Computed values

* Pd7Cd in Fm-3m: HSE06 hybrid DFT V/N 15 Å^3/atom
* SrCa3Pt6Zn2 in R3m: r2SCAN meta-GGA V/N 19 Å^3/atom
* Mg3Zn3HfO8 in C2/m: DFT (PBEsol) V/N 11 Å^3/atom
* NiRu3Co4 in C222: r2SCAN+rVV10 V/N 12 Å^3/atom
* InGa4Al3N8 in R3m: HSE06 hybrid DFT V/N 11 Å^3/atom
* AgBSe2 in Cc: HSE06 hybrid DFT V/N 25 Å^3/atom
* ordered CuBS1.5Se0.5 in C2, biaxially strained by -1% in the (001) plane: PET-OMat-S (machine-learned potential) V/N 15 Å^3/atom
* LuZn2In in Fm-3m: r2SCAN meta-GGA V/N 19 Å^3/atom
* silver aluminium telluride in P-4m2: mBEEF V/N 30 Å^3/atom; vs experiment: AgAlTe2 (I-42d): volume = 29.31 Å³/atom (diffraction)
* LaScIn2O6 in R-3: DFT (PBEsol) V/N 15 Å^3/atom
* Mg2SiO4 in I-42d, at 3 GPa: rigid-ion Morse (force field) (remark: doubtful: it relaxed to a cell whose proportions differ from the given one's by over 8%) V/N 11 Å^3/atom; vs experiment: Mg2SiO4 (Pnma) at ambient pressure: volume = 10.31 Å³/atom (77 K, diffraction)
* Bi2SeO6 in Ccce: DFT (PBEsol) V/N 14 Å^3/atom
* AlB2-type scandium diboride, biaxially strained by -0.8% in the (0001) plane: DFT-LDA V/N 9 Å^3/atom; vs experiment: unstrained ScB2 (P6/mmm): volume = 10.08 Å³/atom (diffraction)
* molybdenum dinitride in P-6m2, at 16 GPa: r2SCAN meta-GGA V/N 9 Å^3/atom
* CsKPdGe2 in P-6m2, biaxially strained by +1% in the (10-10) plane: HSE06 hybrid DFT V/N 44 Å^3/atom
* NbSiP in P4/nmm: r2SCAN meta-GGA V/N 15 Å^3/atom